First-principles data

At the r²SCAN+rVV10 level, GeSc2Se4 in #160 (remark: without LO-TO splitting) shows a highest-frequency Γ mode without LO–TO splitting of 299 1/cm. According to hybrid DFT (HSE06), MnCrNb2 in #225 (-1% [001] uniaxial strain) has a mean atomic volume of 14.2 Å³ per atom. At the PET-OMAD-S (machine-learned potential) level, AuTa4 in #87 (ε_biax = +2% in the (110) plane, all other strains zero) (remark: without LO-TO splitting) shows a highest-frequency Γ mode without LO–TO splitting of 155 1/cm. At the BEEF-vdW level, MgHgSeTe in R3m (remark: doubtful: the gap is so narrow that the bands may be inverted) shows a hole effective mass (harmonic mean over directions) of 0.082 m_e. In the lab, LaCrO3 (Pnma) shows a band gap of 3.21 eV (powder). At the PBEsol+DMFT level, lanthanum orthochromite (LaCrO3) in #167 (remark: not the ground state) shows a computed band-gap energy of 2.62 eV. According to mBEEF, K2NaP in F-43m has a CBM effective mass of 0.21 m_e. At the OFR2 level, Zr2TeSe6 in #12 (remark: doubtful: it includes the strain energy of another functional's geometry) shows a formation energy per atom of -0.96 eV/atom. As measured, SrIn2O4 (Pnma) has a volume of 13.10 Å³/atom (diffraction). At the r²SCAN+rVV10 level, SrIn2O4 in Fd-3m shows a mean atomic volume of 15.0 Å³ per atom. At the PET-OMAD-S+D3(BJ) (machine-learned potential) level, lithium hexafluoroarsenate(V) (LiAsF6) in #148 shows a mean atomic volume of 11.6 Å³ per atom. At the rMS-RPBEl level, Rh4Sn3Pb5 in P-43m shows a mean atomic volume of 23.2 Å³ per atom. At the HISS level, In4AuPd2 in #12 (remark: doubtful: the k-mesh, or the interpolation on it, may be too coarse) shows a min. optical phonon freq. at Γ (imag. as negative) of 62.19 1/cm. At the DFT (r2SCAN) level, InAuIrZr in #216 shows an average DOS within approximately ±0.2 eV of the Fermi level of 0.587 states/eV per atom and a mean Fermi velocity ⟨v_F⟩ of 5.057 10⁵ m/s.